First-principles data

| crystal | symmetry | case | theory | remark | result | experiment |
|---|---|---|---|---|---|---|
| B5PAs2Sb2 | No. 119 | - | PET-OMAD-S+D3(BJ) (machine-learned potential) | - | G_VRH 92.82 GPa; VRH-averaged elastic modulus E 225.4 GPa; c11 269.0 GPa; c12 38.62 GPa; c13 82.55 GPa; c33 237.0 GPa | - |
| Rb2TeCl4Br2 | No. 139 | - | optB88-vdW | - | enthalpy of formation -1.46 eV per atom | - |
| ordered Mg0.5Cd0.5CoNiIn | No. 115 | pressure: 6 GPa | HSE06 hybrid DFT | - | magnetization M 0.42 μ_B/atom | - |
| ZrCoGa5 | P4/mmm | - | optB88-vdW | doubtful: it includes the strain energy of another functional's geometry | enthalpy of formation -0.35 eV per atom | - |
| TiCo | Pm-3m | +2% biaxial strain in the (110) plane, other dimensions held | DFT (PBEsol) | - | magnetization M 0.38 μ_B/atom | - |
| MoW2Al6 | C222 | - | EAM (force field) | - | atomic volume 16.5 Å³ per atom | - |
| ordered MgS0.5Te0.5 | No. 26 | - | r2SCAN50 | - | atomic volume 27.0 Å³ per atom | - |
| Li4Au3Sb | I4/mmm | - | HSE06 hybrid DFT | - | electronic DOS in a window of about ±0.2 eV centered on the Fermi energy 0.167 states/eV per atom; c11 101.7 GPa; c12 37.25 GPa; c13 36.97 GPa; c33 71.88 GPa; c44 42.26 GPa | - |
| ordered In0.125Ga0.375Al0.5P | No. 160 | - | HSE06 hybrid DFT | - | cell length a 3.901 Å; cell length c 76.55 Å; density ρ 3.357 g/cm3; average distance from each atom to its closest neighbor 2.373 Å | - |
| Ni4PtFe3 | No. 12 | biaxially strained by -1.5% in the (010) plane | HSE06 hybrid DFT | - | magnetization M 1.58 μ_B/atom | - |
| Pb2NaYS4 | No. 10 | - | PET-MAD-S 1.6 (machine-learned potential) | - | lowest q = 0 optical phonon frequency ν_opt (minus sign if imaginary) 14.55 cm^-1 | - |
| SbAs3Se6 | No. 11 | ε = +1.6% along [100], all other strain components zero | rev-vdW-DF2 | - | mh* (harmonic average over directions) 0.543 m0; strain energy 0.942 meV/atom; uniaxial normal stress (compression negative) 0.803 GPa | - |
| ordered La4AsTe2Se0.5S0.5 | No. 12 | - | r2SCAN meta-GGA | - | density ρ 6.255 g/cm3; average distance from each atom to its closest neighbor 3.077 Å; cell length a 15.26 Å; lattice parameter b 8.834 Å; cell length c 8.985 Å; β angle of the conventional unit cell 124.4 ° | - |
| Sn2Sb3O10 | C2/m | - | TASK | - | electronic DOS in a window of about ±0.4 eV centered on the Fermi energy 0.181 states/eV per atom | - |
| Fe2PtNiN | P4/mmm | - | HSE06 hybrid DFT | - | electronic DOS in a window of about ±0.2 eV centered on the Fermi energy 0.277 states/eV per atom; degree of spin polarisation around EF -44.17 %; max. atomic spin moment ms 3.168 Bohr magnetons | - |
| Cu6PtGe | No. 187 | - | DFT (PBEsol) | - | electronic DOS in a window of about ±0.2 eV centered on the Fermi energy 0.293 states/eV per atom | - |
| WTaSSe3 | No. 164 | pressure: 8 GPa | r2SCAN+D3(BJ) | - | cell length a 3.261 Å; cell length c 24.02 Å; density ρ 9.510 g/cm3; average distance from each atom to its closest neighbor 2.490 Å | - |
| PuSb | P63/mmc | - | HSE06 hybrid DFT | - | theoretical Eg 0.00 eV | - |
| MgBeSi2As4 | I-4 | -3% biaxial strain in the (001) plane | r2SCAN meta-GGA | - | me* 0.33 m0 | - |
| HgPbTe2 | No. 12 | - | MACE-MPA-0 (machine-learned potential) | - | G_VRH 8.36 GPa; VRH-averaged elastic modulus E 23.29 GPa; Voigt-Reuss-Hill Poisson ratio ν_VRH 0.393; aggregate compressional wave velocity VP 2.365 km/s; transverse sound velocity vt of the polycrystalline aggregate 0.992 km/s; θD from elastic constants 104.8 K | - |
| Ruddlesden-Popper strontium orthostannate | No. 139 | pressure: 3 GPa | AM05 | - | mh* (harmonic average over directions) 1.330 m0 | - |
| praseodymium oxyselenide | No. 164 | cell parameters taken from Pr2O2S | WC | - | electronic DOS in a window of about ±0.2 eV centered on the Fermi energy 2.428 states/eV per atom; degree of spin polarisation around EF 100 %; max. atomic spin moment ms 1.895 Bohr magnetons | - |
| BaKAs | No. 189 | - | N12 | - | θD from elastic constants 174.7 K | - |
| Mo15Ti | No. 221 | - | DFT (PBEsol) | - | B0 272 GPa | - |
| Fe3UB2 | No. 191 | biaxially strained by +3% in the (0001) plane | r2SCAN meta-GGA | - | atomic volume 10.9 Å³ per atom | unstrained Fe3UB2 (P6/mmm): volume 11.04 Å³/atom (diffraction) |
| TiRuRhAl | F-43m | - | r2SCAN meta-GGA | - | aggregate compressional wave velocity VP 6.967 km/s; transverse sound velocity vt of the polycrystalline aggregate 4.002 km/s; θD from elastic constants 551.0 K | - |
| tungsten trioxide | No. 113 | -2.4% strain applied along the [001] axis | DFT (PBEsol) | - | strain energy 3.445 meV/atom; uniaxial normal stress (compression negative) -0.024 GPa | - |
| La8Sb3As2S3 | No. 12 | -1% strain applied along the [001] axis | HSEsol+SOC | - | electronic DOS in a window of about ±0.4 eV centered on the Fermi energy 0.303 states/eV per atom | - |
| AgAu6Ti | No. 12 | - | r2SCAN meta-GGA | - | electronic DOS in a window of about ±0.2 eV centered on the Fermi energy 0.473 states/eV per atom | - |
| ZnSr2Ba2 | No. 139 | +2.25% strain applied along the [100] axis | DFT-LDA | - | theoretical Eg 0.00 eV | - |
| C2Sb2O6S2 | No. 15 | pressure: 6 GPa | r2SCAN+D3(BJ) | - | atomic volume 14.5 Å³ per atom | - |
| Pt2Cu7 | P-31m | - | r2SCAN meta-GGA | - | atomic volume 12.5 Å³ per atom | - |